First-principles data

| crystal | symmetry | case | functional | theoretical energy gap [eV] | measured |
|---|---|---|---|---|---|
| ZnAgGd₂ | P4/mmm | +2% equibiaxial strain in (001) | r2SCAN | 0.00 | - |
| Cu₃RuNb₂ | P6₃/mmc | - | HSE06 | 0.00 | - |
| alpha-Si₃N₄ | P31c | strained +3.6% in shear between [0001] and [11-20] | v2-sregTM | 4.81 | unstrained Si3N4 (P31c): optical gap = 5.6 eV (powder, diffuse reflectance edge) |
| Ti₁₃Ba₂O₂₂ | Cmce | - | N12-SX | 0.00 | - |
| Al₃Ag₃Zr₂Sc | Amm2 | - | HISS+SOC | 0.00 | - |
| BiSn₃Pt₄Ba₂ | P-4m2 | - | HSE06 | 0.00 | - |
| VNbN₂ | P-6m2 | - | r2SCAN | 0.00 | - |
| alpha-Ti | P63/mmc | +1% biaxial strain in the (11-20) plane | HSE06 | 0.00 | unstrained Ti (P63/mmc): band gap = 0 eV (a metal, no gap) |
| cubic Laves phase Co₂Y | Fd-3m | - | PBEsol+SOC | 0.00 | band gap = 0 eV (a metal, no gap) |
| InBi2Se4 | Pbam | on the lattice of InBi2S4 | HSE06 | 0.00 | - |
| Ba2ZnBi2 | Ibam | +1.2% uniaxial strain along [010] | HSE06 | 0.61 | - |
| CoRu₃Hf₄ | Pmmm | lattice parameters set to Hf₄Fe₃Co values | PBEsol | 0.00 | - |
| CdSrNa₂Sb₂ | P-4m2 | - | HSE06 | 0.92 | - |
| Au6BBi2 | Fm-3m | on the lattice of Pd6BBi2 | r2SCAN | 0.00 | - |
| SnPTe₃ | Pm | ordered Pm structure with 67% unlike-atom pairs | r2SCAN | 0.00 | - |
| Ga₂SiSe | Fdd2 | - | r2SCAN | 1.38 | - |
| Al₂InGaN₄ | C2/m | uniaxially strained by -1.5% along [001] | HSE06 | 3.47 | - |
| Mg₂BaSi₂O₇ | C2/c | uniaxially strained by -1% along [100] | r²SCAN+D3(BJ)-ATM+SOC | 5.56 | - |
| NiZr₃ | Pm-3n | - | AM05 | 0.00 | - |
| In₄PAsSb₂ | C2 | - | vdW-DF2 | 0.00 | - |
| NaBSe₂ | I-42d | lattice parameters set to AgBSe₂ values | M08-HX | 5.41 | - |
| GaCdCuIr | I-4m2 | - | PBEsol | 0.00 | - |
| NaAgBaSe₂ | Cmme | lattice parameters set to BaAgCuSe₂ values | HSE06 | 1.90 | - |
| InCs₂Cl₅ | P4/mmm | - | PBEsol+SOC | 2.99 | - |